Simulation summary

r²SCAN predicts that orthorhombic Sm₂Ni₃Si₅ (space group Ibam) has an optical dielectric constant (real part, 633 nm) of 3.8 and an imaginary part of the relative permittivity at 633 nm of 18. r²SCAN predicts that monoclinic RbCd(SCN)₃ (space group P2₁/c) has an average volume per atom of 22.1 Å³ per atom. Measurements on RbCd(SCN)3 (P21/c) find a volume of 21.67 Å³/atom (diffraction). r²SCAN gives monoclinic WCo₂Ni₆ (space group C2/m) a magnetic moment on the tungsten atom of -0.22 μ_B and a magnetic moment on the cobalt atom of 1.54 μ_B. r2SCAN+U predicts that monoclinic NpF₄ (neptunium(IV) fluoride) (space group C2/c) has a net spin moment of 0.00 Bohr magnetons per atom. r²SCAN predicts that monoclinic Ti₆Co₃Ni (space group P2₁/m) has an average volume per atom of 14.2 Å³ per atom. r²SCAN predicts that monoclinic Pd₂Ag₂Bi (space group C2/m) has an average QTAIM charge of Pd of -0.28 e, an average QTAIM charge of Ag of 0.04 e and an average QTAIM charge of Bi of 0.48 e. r²SCAN gives monoclinic Ni₂Ru (space group C2/m) a nearest-neighbour spacing d(Ni–Ni) of 2.45 Å and a nearest-neighbour spacing d(Ru–Ru) of 2.52 Å. r2SCAN+rVV10 gives triclinic RuS₃Cl₈ (space group P1̄) an electron effective mass m* of 3.00 m₀. r²SCAN predicts that monoclinic Zr₂AgIn₂ (space group C2/m) has a ρλ product along the least favorable axis of 28.2 ×10⁻¹⁶ Ω m². r²SCAN predicts that caesium nitrate-II has a dE_g/dP of 16.7 meV/GPa, a computed band-gap deformation potential dE_g/d ln V of -0.35 eV, a computed hydrostatic deformation potential of the lowest direct gap (dE/d ln V) of -0.39 eV and a B of 20.7 GPa. When it is measured, the bulk modulus is 19.2 GPa. r²SCAN gives monoclinic MnFe₆Al₃ (space group P2₁/m) a C44 of 129 GPa, a C55 of 116 GPa, a C66 of 48.5 GPa, a C15 of -21.6 GPa, a C25 of -25.0 GPa and a C35 of 52.4 GPa. r2SCAN+rVV10 predicts that monoclinic C₆H₄Cl₂MnN₂ (space group P2₁/c) has an E_form of -0.26 eV atom⁻¹. HSE predicts that trigonal NaTl₃Be₂F₈ (space group P3̄m1) has a computed minimum direct band gap of 5.33 eV, a computed energy gap including spin-orbit interaction of 5.05 eV and a computed direct gap Eg,dir with spin-orbit coupling included of 5.12 eV. r2SCAN+rVV10 shifted to the HSE06 gap gives monoclinic Hg₃HfS₂Cl₆ (space group P2₁/c) a RI (long-wavelength limit) of 2.12, an optical permittivity ε_opt of 4.50, a real refractive index (589 nm) of 2.20, a long-wavelength birefringence of 0.117, a birefringence at 589 nm of 0.134 and an Abbe value of 20. r²SCAN predicts that La3Ag4Sn2 (space group C2/m) has a C44 of 34.7 GPa, a C55 of 27.1 GPa, a C66 of 30.0 GPa, a C15 of -15.3 GPa, a C25 of -9.8 GPa and a C35 of -17.6 GPa. r²SCAN predicts that tetragonal ThMn₂Ge₂ (space group I4/mmm) has a Ge 4s electron count per atom (filled states) of 1.4, an occupied Ge 4s band center relative to the Fermi level of -9.19 eV, a Ge 4p electron count per atom (filled states) of 3.2 and an occupied Ge 4p band center relative to the Fermi level of -3.20 eV.